First-principles data

At the DFT-PBEsol level, In2AlP3 (C2/m) (+0.75% isotropic strain within the (001) plane) shows a volume per atom of 19 Å3/atom.

At the DFT-PBEsol level, ordered Cd0.25Zn0.75O (R-3m) shows a Debye temperature derived from elastic moduli of 437.1 K.

At the r2SCAN0 level, C5H6N2O5 (P-1) (at a pressure of 2 GPa) shows a calculated lowest direct band-gap energy E_dir of 4.647 eV.

At the PET-OMat-S (machine-learned potential) level, anticotunnite Mg2Si (+1.6% uniaxial deformation along [001]) shows a strain energy per atom of 1.571 meV atom⁻¹ and a σ (uniaxial, tension positive) of 1.509 GPa.

According to WC, ScHfNO2 (I212121) (remark: doubtful: it includes the strain energy of another functional's geometry) has a ΔEf of -2.8 eV/atom.

At the MACE-MPA-0 (machine-learned potential) level, Ba3Sn2O7 (Cmmm) (-1.6% isotropic strain within the (100) plane) shows a strain energy per atom of 3.262 meV atom⁻¹ and an average in-plane normal stress (+ tensile, − compressive) of -1.989 GPa.

According to CHGNet 0.3.0 (machine-learned potential), ordered Ta2In0.5Ga0.5 (C2/m) (-1% isotropic strain within the (001) plane) has a volume per atom of 18 Å3/atom.

According to DFT-HSE06, UPt4B (P6/mmm) has a calculated band-gap energy of 0.0 eV.

According to PET-OMat-S (machine-learned potential), HfTi3MoS10 (P3m1) (remark: doubtful: it includes the strain energy of another functional's geometry) has a ΔEf of -1.2 eV/atom.

At the PBEsol+DMFT level, Ni3Co3Ga2 (Pmmm) (+2.4% isotropic strain within the (001) plane) shows a highest long-lived on-site d-electron moment in the paramagnetic (PM) phase of 1.045 Bohr magnetons, a largest unscreened (instantaneous) d-shell local moment of 1.642 Bohr magnetons and a m*/m_band of 2.551.

According to EAM (force field), Pt2Ag5Au5 (Pmmm) (+2% uniaxial deformation along [010]) has a strain energy per atom of 1.185 meV atom⁻¹ and a σ (uniaxial, tension positive) of 1.159 GPa.

At the PBEsol+D3 level, CsNa2As (Fm-3m) shows an effective mass of electrons of 0.08 m0.

According to DFT-r2SCAN, V2PtNi3 (P4/mmm) has a lowest Γ-point phonon frequency excluding acoustic modes (imaginary reported as negative) of 82.41 cm^-1.

According to DFT-HSE06, CaF2 (Fm-3m) (biaxially strained by +3% in the (110) plane, cell otherwise fixed) has a mean nearest-neighbor separation of 2.394 Å, a shortest Ca nearest-neighbour distance of 2.394 Å and a longest Ca bond length in the first coordination shell of 2.436 Å.

At the DFT-r2SCAN level, LaNiAs2 (P4/nmm) shows a lattice constant a of 4.015 Å, a c-axis length of 10.16 Å, a theoretical density of 7.050 g/cm3, a mean nearest-neighbor separation of 2.680 Å, a shortest La nearest-neighbour distance of 3.157 Å and a longest La bond length in the first coordination shell of 3.307 Å.

At the DFT-PBEsol level, Zr4PSe5 (C2/m) (+2.4% isotropic strain within the (001) plane) shows a volume per atom of 23 Å3/atom.

According to DFT-r2SCAN, ordered Mn2HgSe0.5Te2.5 (Cm) has a ΔEf of -0.5 eV/atom.

According to vdW-DF-cx, CsCl-type VRu (at a pressure of 16 GPa) has a density of states N(E) averaged over approximately EF ± 0.2 eV of 1.497 states/eV per atom and a mean Fermi speed of 3.305 10⁵ m/s.

At the PET-OMAD-S (machine-learned potential) level, Pt5InGe (P4/mmm) shows a ΔEf of -0.4 eV/atom.

According to DD-r2SCANH, NaGaO2 (R-3m) (in the AgGaO2 lattice) has a calculated lowest direct band-gap energy E_dir of 3.899 eV.

At the TASK level, Cs2PdF3Br (Amm2) (-1.5% isotropic strain within the (001) plane) shows a calculated lowest direct band-gap energy E_dir of 2.296 eV.

At the DFT-r2SCAN level, SnPb6Si (Amm2) (remark: without LO-TO splitting) shows a highest Γ-point phonon frequency of 196 cm^-1.

According to WC, Hg3ZnTe4 (Pmm2) has an energy relative to the I-42m ordering of 4.031 meV atom⁻¹.

At the DFT-PBEsol level, CdPbCl6 (R-3) shows a volume per atom of 25 Å3/atom.

At the GW (G0W0@HSE06) level, Rb2Ag2HfO4 (C222) shows a calculated band-gap energy of 2.6 eV.

At the MACE-MPA-0 (machine-learned potential) level, Sc2O2Se (Immm) shows a lowest Γ-point phonon frequency excluding acoustic modes (imaginary reported as negative) of 13.23 cm^-1.

At the DFT (LDA) level, PdS (P63/mmc) (-2% isotropic strain within the (0001) plane) shows a volume per atom of 15 Å3/atom. As measured, unstrained PdS (P42/m) has a volume of 17.07 Å³/atom (diffraction).

According to r2SCAN+rVV10, Nb2Sn3SSe9 (P3m1) (+3% isotropic strain within the (0001) plane) has a volume per atom of 25 Å3/atom.

At the DFT-PBEsol level, MnCo7 (P-6m2) (remark: doubtful) shows a magnetic moment per atom of 0.8 μB per atom.

According to rev-vdW-DF2, ScGe2SbTe5 (P3m1) has an effective mass of electrons of 0.38 m0.

At the MACE-MPA-0 (machine-learned potential) level, K2Ag2TiS4 (C2) shows a volume per atom of 27 Å3/atom.

At the GFN1-xTB (tight binding) level, NbMoSe4 (P-3m1) (remark: doubtful: it relaxed to a cell whose proportions differ from the given one's by over 8%) shows a density of states N(E) averaged over approximately EF ± 0.4 eV of 0.558 states/eV per atom.